Calculations on Y3Ga4Se (space group R-3m) with DFT-r2SCAN yield a ΔH$_f$ of -1.12 eV per atom.

With DFT-r2SCAN, we obtain for CaSiN2 (space group P212121) a ρ$_{calc}$ of 3.35 g/cm³, an energy relative to competing phases of 16 meV atom⁻¹ and a cohesive energy of 5.51 eV per atom.

Experimentally, BPO4 (I-4) has a volume of 10.38 Å³/atom (diffraction). Calculations on cristobalite-type boron orthophosphate (space group I-4) with DFT-HSE06 yield an atomic volume of 10.7 Å3/atom.

With r2SCAN+DMFT at 600 K with no U on the anions, we obtain for Ti$_2$ScN$_3$ (space group P-3m1) (double counting: following, bands: r2scan, kelvin: 600, wavelength: 633) a calculated paramagnetic-state gap in the dynamical mean-field theory calculation of optical properties of 0.0 eV, a 633 nm optical reflectivity within DMFT of 65 %, an α(633 nm) from DMFT of 44.0 per μm, a DMFT optical spectral weight below 0.5 eV relative to band theory of 98 %, a fraction of incident solar energy absorbed by the flat metal surface in DMFT of 39 % and a DMFT luminous transmittance of a 10 nm thick film of 74 %.